Simulation summary

Crystal  Space group  Case  experiment  Functional  Remark  Calculated band gap [eV]
tetragonal LiScFe2O4  P4/mmm  at 8 gigapascals  -  PBE  -  0.00
IrPt3  P4/mmm  +3.6% shear strain between [100] and [001]  -  rev-vdW-DF2  -  0.00
tetragonal Sn4ZnS5  I4/mmm  at 3 gigapascals  -  r²SCAN+rVV10  -  0.00
rhombohedral In2GaAlSe6  R3  ε = +2.25% along [0001], all other strain components zero  -  PBE  -  0.00
hexagonal CaTiN2  P-6m2  in the unit cell of SrTiN2  -  LDA  -  0.00
orthorhombic Ge3SO6  Cmcm  -  -  PBE  -  2.75
Sn  Pmmn  -  Sn (α (gray tin), Fd-3m): band gap 0.0 eV (zero-gap)  LDA  -  0.00
trigonal Zn3SeTe2  P3m1  -  -  PBE+D3(BJ)  -  0.64
rock-salt SnSe  Fm-3m  -1.2% biaxial strain in the (110) plane  unstrained SnSe (orthorhombic distorted rocksalt): band gap 0.9 eV  PBE  -  0.00
orthorhombic Pb2HfZrS6  Pmm2  -  -  LDA  -  0.96
LiNbO3-type ZnGeO3  R3c  -  -  GW (G₀W₀@PBE)  -  2.99
tetragonal ordered PbS0.2Te0.8  I4/mmm  -  -  PBEsol  -  0.42
monoclinic Cd4SSe2Te  Pm  under uniaxial strain of +1.5% in the [010] direction  -  PBE  -  0.30
orthorhombic Ca2Cr2O5  Pbam  biaxial ε∥ = -1%, (001) plane  -  HSE06  not the ground state  1.79
luzonite-type In0.75Ga0.25As  P-43m  biaxial ε∥ = -1.5%, (001) plane  unstrained In0.75Ga0.25As (alloy, F-43m): band gap 0.57 eV (13 K, photoluminescence)  HSE06  -  0.60
MgZnSe2  Cm  -  -  mBJ  -  3.40
monoclinic InGaAl4N6  Cm  biaxial ε∥ = -1%, (010) plane  -  HSE06@PBE  -  3.60
orthorhombic AlB3N4  Imm2  at 3 gigapascals  -  HSE06@PBE  -  3.65
cubic PdS2  Pa-3  in the unit cell of PdSe2  unstrained PdS2 (Pbca): band gap 0.8 eV (powder, upper end of quoted experimental range 0.7-0.8 eV)  HSE03  -  0.00
ceria (CeO2)  Fm-3m  -  band gap 3.2 eV (bulk)  PBEsol  -  2.01
orthorhombic Ru2AsS  Pmm2  at 5 gigapascals  -  r²SCAN  -  0.00
cuprite Cu2O  -  under uniaxial strain of -1.5% in the [111] direction  unstrained Cu2O (Pn-3m): band gap 2.2 eV (0 K)  GW (G₀W₀@PBE)  doubtful: the result may have an error that comes from the set-up or the analysis  1.06
rhombohedral TlBiSe2  R-3m  in the unit cell of TlBiS2  -  PBEsol  -  0.00
trigonal ordered In0.75Ga0.25Se  P3m1  under uniaxial strain of +0.5% in the [0001] direction  -  PBE+D3(BJ)  -  0.36
trigonal HfSSe  P3m1  biaxial ε∥ = +3%, (0001) plane  -  LDA  -  0.57
hexagonal CrWN2  P-6m2  biaxial ε∥ = -0.5%, (0001) plane  -  PBE  -  0.00
GeSi2O6  C222  -  -  GLLB-SC  -  8.18
MoTe2  -  sheet  -  PBE0@PBE  -  2.28
NaMoO2  R-3m  +1.5% biaxial strain in the (11-20) plane  -  r²SCAN  -  0.00
rhombohedral BaCdSe2  R-3m  at 6 gigapascals  -  PBE+D3(BJ)  -  1.40
As2Sb2STe5  -  sheet  -  PBE  -  0.31
PdBr2  C2/c  -  -  LDA  -  0.40